Formula & Space group & Case & expt. & Functional & Remark & Result \\
\hline
AuCu3-type YSn3 & Pm-3m & -2.4% uniaxial strain along [111] & - & CHGNet 0.3.0 (machine-learned potential) & - & total energy per atom referenced to zero strain -0.789 meV per atom; σ (uniaxial, tension positive) 0.356 GPa \\
Cu$_{2}$LaSi$_{2}$ & #139 & uniaxial [110] strain of +3% & - & PET-OMAD-S (machine-learned potential) & - & volume 17 Å³ per atom \\
C$_{5}$CrHf$_{2}$Ti$_{2}$ & #166 & (0001)-plane biaxial strain: +2% & - & PBE & doubtful & average DOS within approximately ±0.2 eV of the Fermi level 0.309 states/eV per atom \\
wurtzite InN & P63mc & at 1.5 GPa & InN (F-43m): highest zone-centre phonon 457 cm⁻¹ (film, Raman scattering) & PBE+D3 & without LO-TO splitting & maximum zone-center phonon frequency (no LO-TO splitting) 546 cm^-1 \\
BaHf$_{2}$O$_{6}$Sr & #123 & - & - & SCAN & doubtful: it includes the strain energy of another functional's geometry & formation energy per atom -3.8 eV atom⁻¹ \\
tetragonal dimanganese antimonide & #129 & (001)-plane biaxial strain: -0.8% & - & PBE & - & computed VBM–CBM gap 0.0 eV \\
Sc3Ta3Cd2 & P-4m2 & -1% biaxial strain in the (100) plane & - & PBE & - & lattice parameter c 8.411 Å; crystal density 9.365 g/cm3; mean distance to the closest neighbouring atom 2.965 Å; minimum first-shell distance around Ta 2.912 Å; maximum distance from Ta to its first-shell neighbors 3.155 Å; strain perpendicular to the (100) plane 1.053 % \\
MgZnAl4O8 & F-43m & +3.6% biaxial strain in the (001) plane & - & MACE-MPA-0+D3(BJ) (machine-learned potential) & - & total energy per atom referenced to zero strain 18.49 meV per atom; average in-plane stress (tensile positive) 8.181 GPa \\